[DFT (r2SCAN)] Pt-Sn compound PtSn₄ (Ccce, no. 68), (001) in-plane biaxial strain of +2%: average volume per atom = 24.4 A^3/atom [observed: unstrained PtSn4 (Ccce): volume = 23.39 Å³/atom (diffraction)]
[r2SCAN+rVV10] wurtzite MgTe: average volume per atom = 33.4 A^3/atom [observed: volume = 33.00 Å³/atom (diffraction)]
[SevenNet-0 (machine-learned potential)] La2FeAlO6 (R-3): average volume per atom = 11.8 A^3/atom
[DFT (PBE)] silver lead oxide Ag₂PbO₂ (C2/c, no. 15), (001) in-plane biaxial strain of +1.5%: average volume per atom = 19.0 A^3/atom [observed: unstrained Ag2PbO2 (C2/c): volume = 17.30 Å³/atom (diffraction)]
[SevenNet-l3i5 (machine-learned potential)] magnesium manganese telluride MgMnTe₂ (Cm, no. 8), ε_[001] = +1.5%, uniaxial: average volume per atom = 33.7 A^3/atom
[GFN1-xTB (tight binding)] titanium platinum selenide TiPtSe₄ (P3̄m1, no. 164) (remark: doubtful: it relaxed to a cell whose proportions differ from the given one's by over 8%): average volume per atom = 18.9 A^3/atom
[RPBE] platinum palladium silicide PtPdSi (Pm, no. 6): average volume per atom = 14.9 A^3/atom
[PBE+D3(BJ)] SbGaSe₂Te (R3m, no. 160): average volume per atom = 25.6 A^3/atom
[SevenNet-l3i5 (machine-learned potential)] lithium bismuth oxide LiBiO₃ (R3̄c, no. 167), (0001) in-plane biaxial strain of -1%: average volume per atom = 12.5 A^3/atom
[PBE+D3(BJ)] SnPtS4 (P2/m), -1% biaxial strain in the (100) plane: average volume per atom = 19.9 A^3/atom
[DFT (r2SCAN)] ordered Mg₀.₅Cd₀.₅Ag (Fm3̄m, no. 225): average volume per atom = 18.3 A^3/atom [observed: volume = 18.29 Å³/atom (diffraction)]
[DFT (PBE)] cadmium manganese zinc telluride Cd₂MnZnTe₄ (Cm, no. 8): average volume per atom = 33.4 A^3/atom
[DFT (LDA)] TiRuCN (R3m, no. 160): average volume per atom = 9.7 A^3/atom
[PET-MAD-S 1.6 (machine-learned potential)] sodium tin oxide Na₄SnO₄ (P1̄, no. 2), ε_[001] = -3%, uniaxial: average volume per atom = 14.7 A^3/atom [observed: unstrained Na4SnO4 (P-1): volume = 15.05 Å³/atom (293 K, diffraction)]
[DFT (PBEsol)] cubic BaTiO₃ (Pm3̄m, no. 221), ε_[110] = +0.5%, uniaxial: average volume per atom = 12.5 A^3/atom [observed: unstrained BaTiO3 (Pm-3m): volume = 12.86 Å³/atom (diffraction)]
[DFT (PBEsol)] ordered BaSc₂Hf₀.₅Zr₀.₅O₆ (Pm, no. 6), under an applied pressure of 8 GPa: average volume per atom = 12.0 A^3/atom